Computed values

compound & symmetry & system & method & remark & cell volume per atom [Å3/atom] & expt. \\
\hline
Ag$_{3}$PO$_{4}$ & P$\bar{4}$3n, No. 218 & +0.8% axial strain in the [001] direction & MACE-MPA-0 (machine-learned potential) & - & 14.4 & unstrained Ag3PO4 (P-43n): volume 13.68 Å³/atom (diffraction) \\
ordered Mg$_{0.5}$Zn$_{0.5}$Se$_{0.5}$Te$_{0.5}$ & Pmm2, No. 25 & - & GGA-PBEsol & - & 27.2 & - \\
Cu$_{9}$In$_{2}$Ge & P4/mmm, No. 123 & (110) biaxial strain, ε = -1% & HSE & - & 13.6 & - \\
YPd2Al & P63/mmc & +2% biaxial strain in the (0001) plane & PET-OMAD-S (machine-learned potential) & - & 18.7 & - \\
CO$_{2}$ & C222$_{1}$, No. 20 & - & GGA-PBEsol & - & 7.9 & CO2 (Pa-3): volume 14.82 Å³/atom (150 K, diffraction) \\
MgZr$_{3}$Ir$_{2}$NiGa$_{2}$ & Amm2, No. 38 & - & SOGGA & - & 16.7 & - \\
ordered Cd$_{0.25}$Hg$_{0.75}$S$_{0.75}$Te$_{0.25}$ & R3m, No. 160 & - & r²SCAN & - & 28.2 & - \\
VGe2 & P6222 & -1% biaxial strain in the (0001) plane & r²SCAN & - & 14.2 & - \\
ordered Hf$_{0.6}$Ti$_{0.4}$Se$_{1.4}$Te$_{0.6}$ & P3m1, No. 156 & - & rev-vdW-DF2 & - & 25.2 & - \\
ordered GaP$_{0.75}$As$_{0.25}$ & I$\bar{4}$2m, No. 121 & - & DFT-LDA & - & 20.6 & - \\
C$_{12}$H$_{12}$N$_{2}$Te$_{2}$ & P$\bar{1}$, No. 2 & external pressure of 2 GPa & HSE06+D3(BJ) & doubtful: the cell isn't fully relaxed & 9.9 & C12H12N2Te2 (P-1) at ambient pressure: volume 11.63 Å³/atom (93 K, diffraction) \\
Zn$_{3}$Al$_{2}$S$_{5}$Se & R3, No. 146 & (0001) biaxial strain, ε = +2% & r²SCAN & - & 21.8 & - \\